Simulation summary

r2SCAN run on Cd5Mg3S7Te [Cm] finished: volume = 25.4 Å³ per atom
r2SCAN run on SiTa7 [I4/mmm] finished: volume = 17.5 Å³ per atom
PBEsol run on Pb3S4Sn [P4/mmm], P4/mmm order finished: volume = 25.2 Å³ per atom
HSE06 run on OsPt3Si4Y2 [P-4m2], -1.2% biaxial strain in the (001) plane finished: volume = 16.6 Å³ per atom
PBEsol run on Cr2NiO6Sn [R3], +1.5% biaxial strain in the (11-20) plane finished: volume = 10.4 Å³ per atom
PBEsol run on MgHg2Zn2Te5 [C2221] (remark: doubtful: it relaxed to a cell whose proportions differ from the given one's by over 8%) finished: volume = 31.6 Å³ per atom
r²SCAN+D3(BJ)-ATM run on LaY4 [R-3m] finished: volume = 33.3 Å³ per atom
SevenNet-0 (machine-learned potential) run on NiO2Rb3 [P42/mnm] finished: volume = 25.2 Å³ per atom
MACE-MPA-0 (machine-learned potential) run on simple hexagonal Si, started as P6/mmm finished: volume = 15.0 Å³ per atom; vs measured: Si (Fd-3m): volume = 20.02 Å³/atom (diffraction)
r2SCAN run on Fe4AlSi3 [P4/mmm], -2.4% biaxial strain in the (100) plane finished: volume = 10.0 Å³ per atom
PET-OMat-S+D3(BJ) (machine-learned potential) run on Ba4I2PbSe [P2/m], -3% biaxial strain in the (001) plane finished: volume = 41.7 Å³ per atom
rev-vdW-DF2 run on Se4Ta2Te2Zr [P3m1] finished: volume = 24.3 Å³ per atom